Task: estimate the GW (G0W0 from PBE) result for TiZr₂HfO₈ (#6) (+2% biaxial strain in the (001) plane).
Answer: theoretical minimum vertical band gap 5.758 eV

Task: estimate the DFT-HSE06 result for In₃CuSb₂Te₂ (#115) (-3% uniaxial strain along [100], other dimensions held).
Answer: theoretical minimum vertical band gap 0.543 eV

Q: What does SCAN+rVV10 give for ZrSn2S6 (R-3)?
A: The theoretical minimum vertical band gap is 1.214 eV.

Task: estimate the DFT-HSE06 result for ZnPb₄S₃Se₂ (#107).
Answer: theoretical minimum vertical band gap 1.477 eV and orientationally averaged effective hole mass (harmonic average) 0.693 m_0

Q: What does DFT-r2SCAN give for AlGa₂InSb₄ (#38)?
A: The theoretical minimum vertical band gap is 0.414 eV.

Q: What does DFT-r2SCAN give for BaGeF₆ (#148)?
A: The theoretical minimum vertical band gap is 7.500 eV.

Task: estimate the DFT-HSE06 result for AlZnAgS₃ (#8).
Answer: theoretical minimum vertical band gap 2.539 eV

Q: What does r2SCAN+SOC give for InAl3Ga3P4Sb3 (Cm) (+1.5% biaxial strain in the (001) plane)?
A: The theoretical minimum vertical band gap is 0.657 eV.

Q: What does DFT-HSE06 give for SbRhF₆ (#148)?
A: The theoretical minimum vertical band gap is 3.448 eV.

Q: What does DFT-HSE06 give for InScY₂N₄ (#99)?
A: The theoretical minimum vertical band gap is 1.456 eV.

Q: What does DFT-HSE06 give for Ba2Lu2O5 (P4/mmm) (-1.5% biaxial strain in the (001) plane)?
A: The theoretical minimum vertical band gap is 3.432 eV.

Task: estimate the HSE12 result for CsSnTlCl6 (P312).
Answer: theoretical minimum vertical band gap 2.779 eV

Task: estimate the DFT-HSE06 result for ScSO (#64).
Answer: theoretical minimum vertical band gap 2.039 eV

Q: What does HSE12+SOC give for HgYCsF₆ (#149) (+2% uniaxial strain along [0001], other dimensions held)?
A: The theoretical minimum vertical band gap is 5.906 eV.

Q: What does GW (G0W0 from HSE06) give for AlAgSTe (#24)?
A: The theoretical minimum vertical band gap is 2.425 eV.

Task: estimate the optPBE-vdW result for TlAgI₂ (#140) (at 3 GPa).
Answer: theoretical minimum vertical band gap 1.444 eV

Q: What does GW (G0W0 from HSE06) give for InAgSTe (#24)?
A: The theoretical minimum vertical band gap is 1.330 eV.

Task: estimate the DD-r2SCANH result for GaCd₂CuSe₄ (#82).
Answer: theoretical minimum vertical band gap 1.251 eV

Q: What does revM11 give for SnBaNa₂Br₆ (#146)?
A: The theoretical minimum vertical band gap is 8.630 eV.

Task: estimate the MS2 result for GaTl₂NaF₆ (#164).
Answer: theoretical minimum vertical band gap 4.871 eV

Task: estimate the GW (G0W0 from PBEsol) result for SrH₂CaO₂BrCl (#8).
Answer: theoretical minimum vertical band gap 6.947 eV

Q: What does WC give for In₂ZnSe₄ (#227) (remark: doubtful: the gap is so narrow that the bands may be crossed or inverted)?
A: The theoretical minimum vertical band gap is 0.170 eV.
Measurements on In2ZnSe4 (alloy, I-42m) find a smallest direct gap of 1.82 eV.

Q: What does r2SCAN+rVV10 give for rhombohedral FeBiO₃ (+1% biaxial strain in the (10-10) plane)?
A: The theoretical minimum vertical band gap is 1.934 eV.

Task: estimate the DD-RSH-CAM result for SnNa₂TeO₆ (#146) (-1% uniaxial strain along [0001]).
Answer: theoretical minimum vertical band gap 6.635 eV